We ran r2SCAN+rVV10 on Rb<sub>2</sub>ZrS<sub>3</sub> in Cmcm, #63 and found that its volume is 30.4 Å³/atom.
When ScB<sub>2</sub>C<sub>2</sub> in Pbam, #55 is calculated with PBEsol, at 300 K with vibrations, the volume at 300 K with vibrations by PBEsol is 9.13 Å³ per atom.
We ran HSE06 on CaOsH8 in P422 and found that its calculated least direct gap is 3.12 eV.
When Cs<sub>2</sub>NiO<sub>2</sub> in I4/mmm, #139 is calculated with HSE06, the calculated least direct gap is 4.22 eV.
When Li<sub>3</sub>PdAg<sub>2</sub> in P-3m1, #164 is calculated with a learned potential, at 300 K with vibrations, on a structure that the potential relaxed and DFT didn't, the volume at 300 K with vibrations by a learned potential is 14.73 Å³ per atom.
We ran a learned potential, harmonic, on a structure that the potential relaxed and DFT didn't on HfBeGe in P6<sub>3</sub>/mmc, #194 (element: Ge) and found that its lowest optical phonon at Γ (negative if imaginary) by a learned potential is 123 cm⁻¹, its highest phonon at Γ without the LO shift by a learned potential is 632 cm⁻¹, its lowest phonon among the waves that double the cell (negative if imaginary) by a learned potential is 75 cm⁻¹, its most imaginary phonon (negative, or 0 if there is none) by a learned potential is 0 cm⁻¹, its top of the phonon spectrum by a learned potential is 665 cm⁻¹ and its mean phonon frequency by a learned potential is 287 cm⁻¹.
We ran linear response in r2SCAN on LiTiNbN<sub>3</sub> in Imm2, #44 and found that its electron-phonon coupling λ is 0.88.
We ran r2SCAN on Ba<sub>5</sub>TlGe<sub>2</sub> in I4/mcm, #140 and found that its volume is 41.1 Å³/atom.
In the lab, HgTeO3 (phase not stated) shows a density of 7.66 g/cm³. We ran r2SCAN+rVV10 on mercuric tellurite in P2<sub>1</sub>, #4 and found that its density is 7.89 g/cm³, its energy above competing phases is 52 meV/atom and its cohesive energy is 3.19 eV/atom.
When Rb<sub>2</sub>ZrSF<sub>4</sub> in Immm, #71 is calculated with r2SCAN+rVV10, the formation energy is -3.20 eV/atom.
We ran r2SCAN on Na2MgSiS4 in C2 and found that its largest coupling of a longitudinal thickness vibration is 10.8 %, its largest longitudinal piezoelectric stress coefficient is 0.69 C/m², its largest transverse coefficient e31,f of a clamped film is 2.03 C/m², its largest harvesting figure e31,f²/ε is 27.8 GPa and its largest coupling of a shear thickness vibration is 60.1 %.
In experiments on NiAs2 (Pnnm), the density is 6.97 g/cm³ (rammelsbergite). We ran r2SCAN+rVV10 on rammelsbergite (NiAs2) in Pnnm and found that its density is 7.17 g/cm³, its energy above competing phases is -60 meV/atom, its cohesive energy is 3.98 eV/atom and its states at Fermi level is 0.38 per eV per atom.
When ZnBeGeS<sub>4</sub> in I-4, #82 is calculated with HSE06, the magnetic moment is 0.00 μB/atom.
When AgMgInI<sub>6</sub> in R3, #146 is calculated with HSE06, the calculated band gap is 2.27 eV.
When trigonal ordered LiMg₀.₅Hg₀.₅B in P3m1 is calculated with r2SCAN, the formation energy is -0.15 eV/atom.
We ran r2SCAN+rVV10 on SrZrN<sub>2</sub> in R-3m, #166 and found that its density is 5.94 g/cm³, its energy above competing phases is -98 meV/atom and its cohesive energy is 6.02 eV/atom.
When Mg4ScO4N in Pmmn is calculated with r2SCAN, the density is 3.72 g/cm³ and the cohesive energy is 5.47 eV/atom.
Experiment gives Ba2Si (Pnma) a formation enthalpy of -107 kJ/mol, or -0.371 eV/atom (powder, Knudsen effusion vapour pressures). When dibarium silicide in Pnma, #62 is calculated with HSE06, the formation energy is -0.38 eV/atom.
In experiments on MgSb2O6 (P42/mnm), the refractive index is 1.885 (bystromite, at 589 nm). When trirutile magnesium antimonate is calculated with HSE06, on the structure from r2SCAN+rVV10, of the electrons alone, at long wavelengths, the refractive index in HSE06 is 1.916 and the birefringence in HSE06 is 0.084.
We ran r2SCAN on Cs<sub>3</sub>Ag<sub>2</sub>Pb<sub>2</sub>Cl<sub>9</sub> in Cmce, #64 and found that its hole mass in the heaviest direction is 16.38 mₑ, its holes' distance to the next band at their edge is 0.38 eV, its electrons' least distance to the next band, among the states near their edge is 0.79 eV, its holes' least distance to the next band, among the states near their edge is 0.27 eV, its distance from the electrons' edge to the other spin's is 0.00 eV and its distance from the holes' edge to the other spin's is 0.00 eV.
We ran r2SCAN on Sc<sub>2</sub>NH in R-3m, #166 (remark: the magnetic order is undecided) and found that its magnetic moment is 0.12 μB/atom.
When RbLaO2 in R-3m is calculated with r2SCAN, of the electrons alone, at long wavelengths, the refractive index is 1.878 and the birefringence is 0.152.
We ran HSE06 on Cd2SeCl2 in P-3m1 and found that its calculated band gap is 2.15 eV.
Experimentally, SnSb (phase not stated) has a density of 6.94 g/cm³. We ran r2SCAN on CsCl-type SnSb in Pm-3m and found that its density is 7.37 g/cm³, its energy above competing phases is 288 meV/atom, its cohesive energy is 2.63 eV/atom and its states at Fermi level is 0.57 per eV per atom.